* La2UO6 in P-3m1: DFT (r2SCAN) net moment 0.0 μB/atom
* RuLa2ON2 in Imm2: DFT-PBE net moment 0.0 μB/atom
* LiTeF5 in I4: DFT (r2SCAN) net moment 0.0 μB/atom
* HfNiH3 in Cmcm: DFT (r2SCAN) net moment 0.0 μB/atom
* SbCl2F in P-1: r2SCAN+rVV10 net moment 0.0 μB/atom
* MgThN2 in P63/mmc: DFT (r2SCAN) net moment 0.0 μB/atom
* MoO3·H2O in P-1: r2SCAN+D4 net moment 0.0 μB/atom
* Be3Nb2 in Fdd2: DFT (r2SCAN) net moment 0.0 μB/atom
* delafossite FeCuO2: r2SCAN+U net moment 0.0 μB/atom; vs experimental value: saturation moment per atom = 1.25 μB (delafossite, rhombohedral, powder, in a saturating field, 8 K, pulsed-field magnetization)
* NaAgSc2O4 in P-3m1: r2SCAN+rVV10 net moment 0.0 μB/atom
* Pb3BiCuSnTe6 in P63: DFT (r2SCAN) net moment 0.0 μB/atom
* Rh2CoH8 in P4/mmm: DFT (r2SCAN) net moment 0.1 μB/atom
* Sr2GaTaO6 in I4/m: DFT (r2SCAN) net moment 0.0 μB/atom
* ZnBa2Sb2 in Ibam: r2SCAN+rVV10 net moment 0.0 μB/atom
* Pb2(SO4)F2 in C2/c: DFT (r2SCAN) net moment 0.0 μB/atom
* Zr2MgCaN4 in R-3m: DFT (r2SCAN) net moment 0.0 μB/atom
* AuAgNa2F4 in P2/m: DFT (r2SCAN) net moment 0.0 μB/atom
* ScNaF4 in I4_1/a: DFT (r2SCAN) net moment 0.0 μB/atom
* Bi2MgBa in I4/mmm: r2SCAN+rVV10 net moment 0.0 μB/atom
* Be2Ni3Mg in P4/mmm: DFT (r2SCAN) net moment 0.0 μB/atom
* NaTaSeF4 in Cc: r2SCAN+rVV10 net moment 0.0 μB/atom
* LuBaNaF6 in I-4: DFT (r2SCAN) net moment 0.0 μB/atom
* Sb2O3 in Fd-3m: DFT (r2SCAN) net moment 0.0 μB/atom
* Ca2CoMoO6 in R3: r2SCAN+U net moment 0.0 μB/atom